Formula, Symmetry, Case, Method, Remark, Result, experiment
K2SbNbO6, "Pm, #6", +4.5% [100]/[010] shear strain, SevenNet-l3i5 (machine-learned potential), -, energy relative to the unstrained structure 7.227 meV per atom; shear stress σs 3.887 GPa, -
Mn6PbO8, "Fm-3m, #225", -, r2SCAN, -, net spin moment 1.73 Bohr magnetons per atom, -
RuCoNi, "C2/m, #12", +1.5% uniaxial deformation along [010], r2SCAN, -, longest Ru bond length in the first coordination shell 2.697 Å, -
ScTaO4, P-4m2, -, PBEsol, -, a-axis lattice constant 3.486 Å; unit-cell parameter c 5.147 Å; density 7.698 g/cc; mean nearest-neighbour distance 2.015 Å; shortest Ta–X distance (X any atom) 1.978 Å, -
TiTlAlAs2, P-4m2, -, PET-OMat-S (machine-learned potential), -, atomic volume 26.5 Å3/atom, -
NaTlSb2Se4, "C2/m, #12", -1% uniaxial deformation along [001], PBEsol, -, calculated band gap 0.25 eV, -
HfTiSe4, -, isolated sheet, HSE06, -, electron affinity 5.09 eV, -
zinc-blende ZnS, -, -, PET-OMAD-S (machine-learned potential), -, atomic volume 19.2 Å3/atom, volume = 19.09 Å³/atom (diffraction)
RhCo4Ag, P-6, -, revPBE, doubtful: it includes the strain energy of another functional's geometry, ΔHf 0.22 eV/atom, -
Al2AsBi, "R3m, #160", using the Al2AsSb cell parameters, PBEsol, -, mean nearest-neighbour distance 2.501 Å; mean Bi-site bond distance (CN = 4) 2.645 Å, -
Si4GeSn3, "P2, #3", -, LDA, -, D(E) averaged from about 0.2 eV below to about 0.2 eV above EF 0.032 states/eV per atom, -
Ga3P2N, "Cmc21, #36", +2.4% uniaxial deformation along [001], PBEsol, -, a-axis lattice constant 10.82 Å; cell parameter along the b axis 6.209 Å; unit-cell parameter c 6.047 Å; density 4.662 g/cc; mean nearest-neighbour distance 2.102 Å; minimum first-shell distance around Ga 1.970 Å, -